{"compound": "low cristobalite (SiO₂)", "method": "PBE", "V/N [A^3/atom]": 15.2, "measured": "volume 14.36 Å³/atom (301 K, diffraction)"}